Computed values

When Co3 Si4 Zr2 in Cmce is calculated with LDA, the average DOS within approximately ±0.4 eV of the Fermi level is 0.569 states/eV per atom.
When the point defect Sr_K in K1 Na1 Nb2 O6 in Pm (1 in 4) is calculated with PET-OMAD-S (machine-learned potential), the substitutional energy is -2.37 eV.
We ran PBEsol on Pb4 Se4 Sn1 Te1 in Cm and found that its calculated HOMO-LUMO energy gap ΔEHL is 0.096 eV and its calculated largest eigenvalue gap in the neighborhood of the Fermi level is 0.306 eV. When Pb4 Se4 Sn1 Te1 (alloy, Fm-3m) is measured, the band gap is 0.14 eV (300 K, handbook value).
When the point defect Ti_Fe in epsilon-FeSi in P2_13 (12.5% Ti) is calculated with r²SCAN, the lattice constant a is 4.470 Å, the doped-site bond distance d_avg, averaged over the 13 nearest neighbours is 2.572 Å and the relative change in volume per atom is 4.626 %.
We ran r2SCAN+D3(BJ) on an atomically thin sheet of 2H-MoSSe in P6_3mc (1 layer) (remark: doubtful) and found that its IP is 6.20 eV.
We ran r2SCAN+SOC on the (101) surface plane of Au1 In4 Rh1 in P4/mmm (3.7 Å film) and found that its average DOS within approximately ±0.2 eV of the Fermi level is 0.579 states/eV per atom.
We ran MACE-MPA-0 (machine-learned potential) on Ge1 Pt1 Ta1 in P2_1/m and found that its G_VRH is 50.17 GPa, its Hill-averaged Young's modulus is 135.8 GPa, its Hill-averaged Poisson ratio is 0.353, its isotropic aggregate VP is 3.859 km/s, its polycrystalline transverse sound velocity is 1.840 km/s and its Debye temperature from elastic constants is 240.8 K.
When the point defect Pb_Ga in Ag3 Al4 Ga1 La2 in P-4m2 (1 in 4) is calculated with LDA (remark: doubtful: it includes the strain energy of another functional's geometry), the substitutional energy is 0.50 eV.